formula	symmetry	system	theory	remark	valence band maximum below the vacuum level [eV]	measured
TiRuTe (110)	F-43m	slab thickness = 10.7 Å	DFT (PBEsol)	-	4.1	-
ordered Sn0.5Si0.5O2 (110)	I41/amd	slab thickness = 7.0 Å	DFT (PBE)	-	7.8	-
ordered In0.2Ga0.8As (100)	Imm2	slab thickness = 8.3 Å	HSE06 hybrid DFT	-	5.4	-
rock-salt germanium telluride (100)	Fm-3m	slab thickness = 18.0 Å	r2SCAN meta-GGA	doubtful: the cells may differ in a second way, such as a distortion that only some of them made, so their differences needn't come from the stated change	4.3	-
Rb2Se3 (110)	Cmc21	slab thickness = 18.7 Å	DFT (PBE)	-	3.9	-
tetragonal SrTiO3	I4/mcm	(100) surface, 11.1 Å film	DFT (PBE)	-	6.2	SrTiO3 (cubic perovskite, Pm-3m): ionisation energy 7.5 eV ((001) face, photoelectron spectroscopy)
InAlO3 (10-10)	P63/mmc	slab thickness = 8.5 Å	PBE+D3(BJ)	-	5.7	-
W2MoS3Se3	Cm	sheet, 2 layers	PBE+D3(BJ)	doubtful	4.9	-
antifluorite sodium sulfide (111)	-	slab thickness = 7.5 Å	DFT (PBE)	-	4.0	-
CuPt-ordered GaAlAs2	R3m	(11-20) surface, 16.0 Å film	DFT (PBEsol)	-	5.1	-
ordered GaTe0.25Se0.75	Cm	2D sheet, layer count 2	PBE+D3	-	4.9	-
α-quartz silica (0001)	P3221	slab thickness = 9.1 Å	revPBE+D3(BJ)	-	8.2	SiO2 (amorphous): ionisation energy 9.4 eV
ordered PbS0.5Se0.5 (11-20)	R-3m	slab thickness = 8.5 Å	DFT-LDA	-	4.7	-
ordered AlP0.5As0.5 (110)	Pmn21	slab thickness = 13.6 Å	r2SCAN meta-GGA	-	5.7	-
In2AlSb3 (11-20)	P3m1	slab thickness = 6.8 Å	DFT (PBEsol)	-	4.7	-
GeSiO4	P21/c	(001) surface, 9.4 Å film	DFT (PBE)	-	7.1	-